Benchmark for Cs2KCoF6 (Fm-3m)

Lattice constant a: measured: 8.998 Å (cubic elpasolite); 8.97 Å (powder, X-ray diffraction) | calculated: r2SCAN 8.986 Å